RuTi4 (R-3m, no. 166) by SevenNet-0 (machine-learned potential) → B_0 145 GPa
CoMo2B2 (Immm, no. 71) by r2SCAN → cell volume per atom 10.2 Å³ per atom
Pd4SrO8 (R-3m, no. 166), ε_biax = -3% in the (0001) plane by PBEsol+DMFT → largest persistent d-electron local moment in the paramagnet 1.516 Bohr magnetons, largest equal-time local magnetic moment of any d shell 1.635 Bohr magnetons
GaIn3As4 (R-3m, no. 166) by PBEsol → formation enthalpy -0.05 eV per atom
SrLi2GeSe4 (I-42m, no. 121), at 1 gigapascals by LDA → cell volume per atom 22.1 Å³ per atom
PbCd2S3 (P3m1) by HSE06 → formation enthalpy -0.59 eV per atom
AgYTe2 (C2/m, no. 12) by PBEsol → lowest Γ-point phonon frequency excluding acoustic modes (imaginary reported as negative) 46.12 1/cm
NiSb2Se6 (C2/m) by rVV10 (remark: without LO-TO splitting) → highest optical phonon frequency at Γ 260 1/cm
CdI3 (C2), +0.8% biaxial strain in the (100) plane by r2SCAN (remark: doubtful) → electron effective mass 1.27 m₀
Pb4H6Cl10Si4 (P-1), -2.4% uniaxial strain along [100] by HSE06+D3(BJ) → electron effective mass 0.97 m₀
TiAg2N2 (P-3m1, no. 164) by HISS → DOS within ~0.2 eV of E_F 0.182 states/eV per atom, polycrystalline shear modulus in the Voigt-Reuss-Hill approximation 68.21 GPa, Young's modulus E in the Hill approximation 178.6 GPa, elastic modulus C11 311.7 GPa, elastic modulus C12 107.7 GPa, elastic modulus C13 92.60 GPa
CuCNS (P63mc, no. 186), uniaxially strained by -3% along [11-20] by LDA → theoretical min. direct gap 2.359 eV; vs expt.: CuCNS (rhombohedral beta-CuCNS, R3m): smallest direct gap = 3.84 eV (film, UV-vis absorption)
SrCaMg4Cu4 (P-1) by HSE06 → cell volume per atom 22.8 Å³ per atom
In4Hg3CdLa4Mg4 (P-43m, no. 215) by r2SCAN → B_0 52 GPa
Ga2Cu3Ni3 (Pmmm, no. 47) by optB86b-vdW (remark: doubtful: it includes the strain energy of another functional's geometry) → formation enthalpy -0.24 eV per atom
O3-ScNaO2 by DD-RSH-CAM → onset of the high-absorption region (α ≥ 10/μm) 8.352 eV, R(589 nm) 7.288 %, n at 589 nm 1.740, optical extinction coefficient at a wavelength of 589 nm 0.000, n at 193 nm 1.962, optical extinction coefficient at a wavelength of 193 nm 0.000